Within GFN1-xTB (tight binding), PbBiSbTe4 (I-4m2) (at 3 GPa) is found to have a V/N of 30.0 Å³/atom.
Experimentally, unstrained AgRbO (I4/mmm) has a volume of 23.74 Å³/atom (diffraction). AgRbO (#139) (-1.5% (100) biaxial strain) was studied in PET-OMat-S (machine-learned potential), where its V/N equals 25.1 Å³/atom.
CaCdZnSb2 (P3m1) (+2% biaxial strain in the (0001) plane) was studied in PBE, where its V/N equals 28.7 Å³/atom.
ordered Sn0.5Ge0.5 (#186) (uniaxial strain ∥ [11-20]: -1.6%) was studied in GFN1-xTB (tight binding), where its V/N equals 28.1 Å³/atom.
Mo2WNb (#10) was studied in PET-OMat-S (machine-learned potential), where its V/N equals 16.4 Å³/atom.
As measured, BiAuLi2 (F-43m) has a volume of 18.38 Å³/atom (diffraction). Within PET-MAD-S 1.6 (machine-learned potential), BiAuLi2 (#216) is found to have a V/N of 19.1 Å³/atom.
Within PBEsol, AlYLa2O6 (#123) is found to have a V/N of 13.2 Å³/atom.
ordered GeSe0.5Te0.5 (#8) (39% unlike-species pairs, Cm ordering) was studied in r²SCAN, where its V/N equals 25.9 Å³/atom.
Experimentally, unstrained Ga2O3 (C2/m) has a volume of 10.44 Å³/atom (273 K, diffraction). Ga2O3 (gallia) (#148) (uniaxial strain ∥ [0001]: +1.2%) was studied in PBEsol, where its V/N equals 10.3 Å³/atom.
Al2PAs (P-4m2) (P-4m2 order with 67% unlike pairs) was studied in PBEsol, where its V/N equals 21.7 Å³/atom.
PtCuSr (#74) was studied in PBE, where its V/N equals 19.7 Å³/atom.
When unstrained InAs (F-43m) is measured, the volume is 27.79 Å³/atom (diffraction). wurtzite indium(III) arsenide (-1.5% (0001) biaxial strain) was studied in PET-OMAD-S (machine-learned potential), where its V/N equals 27.7 Å³/atom.
Experimentally, Cs2SiF6 (Fm-3m) has a volume of 19.52 Å³/atom (diffraction). Within SevenNet-0 (machine-learned potential), Cs2SiF6 (caesium hexafluorosilicate) (#225) is found to have a V/N of 20.7 Å³/atom.
Within PET-OMat-S (machine-learned potential), TaW2 (#164) is found to have a V/N of 16.7 Å³/atom.
Within SevenNet-0 (machine-learned potential), Bi4Ga4CdPt (#21) (under 4.5 GPa) (remark: doubtful: it relaxed to a cell whose proportions differ from the given one's by over 8%) is found to have a V/N of 24.0 Å³/atom.
In experiments on InTe (Fm-3m), the volume is 29.22 Å³/atom (diffraction). Within PBE+D3(BJ), InTe (indium monotelluride) (#160) is found to have a V/N of 35.2 Å³/atom.
In the lab, KBr (Fm-3m) shows a volume of 35.94 Å³/atom (diffraction). Within PBE, rock-salt potassium bromide is found to have a V/N of 37.7 Å³/atom.
Within PET-MAD-S 1.6+D3(BJ) (machine-learned potential), zinc-blende hafnium monocarbide (#216) is found to have a V/N of 15.7 Å³/atom.
In experiments on BAs (F-43m), the volume is 13.63 Å³/atom (diffraction). Within PBE, c-boron arsenide is found to have a V/N of 14.0 Å³/atom.
Within GFN1-xTB (tight binding), AlGa2As3 (#156) (-1.6% (10-10) biaxial strain) is found to have a V/N of 22.8 Å³/atom.
TaVS5 (I4mm) (at 2 GPa) was studied in PBEsol, where its V/N equals 29.8 Å³/atom.
ordered GaP0.25As0.5Sb0.25 (#160) (+3% (0001) biaxial strain) was studied in PET-OMAD-S (machine-learned potential), where its V/N equals 24.4 Å³/atom.
When unstrained SiO2 (C2/c) is measured, the volume is 17.22 Å³/atom (diffraction). Within Tersoff (force field), SiO2 (silicon dioxide) (#15) (uniaxial strain ∥ [010]: -1.5%) is found to have a V/N of 15.8 Å³/atom.
Within PET-MAD-S 1.6 (machine-learned potential), ordered InTe0.6S0.4 (#139) (uniaxial strain ∥ [100]: -1.5%) is found to have a V/N of 27.1 Å³/atom.